Simulation summary

When Ba2TiSnO6 (P4mm) (-1% biaxial strain in the (001) plane) is calculated with DFT-PBE, the mean atomic volume is 13.8 Å³ per atom. When 3R-molybdenum(IV) sulfide (-1% biaxial strain in the (0001) plane) is calculated with PBE+D3(BJ), the strain perpendicular to the (0001) plane is 0.526 %. Experimentally, In2S3 (β, tetragonal, spinel type, I41/amd) has a smallest direct gap of 2.03 eV. When indium sulphide (In2S3) (Imm2, orthorhombic) is calculated with HSE06@PBE, the calculated lowest direct band-gap energy E_dir is 1.848 eV. We ran DFT-PBE on an atomically thin sheet of niobium(IV) telluride (NbTe2) (on the lattice of VTe2) and found that its mean distance to the closest neighbouring atom is 2.802 angstrom, its out-of-plane distance between the outermost atoms is 3.759 angstrom and its Nb-site bond length averaged over the 6 nearest neighbours is 2.802 angstrom. As measured, unstrained MnCoNiAl (alloy, Pm-3m) has a saturation moment per atom of 1.175 μB (5 K, magnetisation isotherm to 50 kOe). When MnCoNiAl (P4mm, tetragonal) (+1.5% shear strain between [110] and [001]) is calculated with DFT-PBE, the magnetic moment per atom is 1.14 Bohr magnetons per atom. When HfTiWN3 (P3m1, trigonal) is calculated with PET-MAD-S 1.6 (machine-learned potential) (remark: doubtful: it relaxed to a cell whose proportions differ from the given one's by over 8%), the bulk elastic modulus is 218 GPa. We ran PET-MAD-S 1.6 (machine-learned potential) on W3AgS3 (P6_3/m, hexagonal) and found that its mean atomic volume is 18.1 Å³ per atom. When Mn2Fe2Co (Cm) (+1.2% biaxial strain in the (001) plane) is calculated with DFT-PBEsol (remark: doubtful), the density of states within about 0.2 eV of the Fermi energy is 1.459 states/eV per atom, the spin polarization near EF is -10.68 %, the maximum atom-resolved spin moment is 1.231 μB, the elastic strain energy is 3.670 meV per atom and the direction-averaged in-plane stress σip (positive for tension) is 4.953 GPa.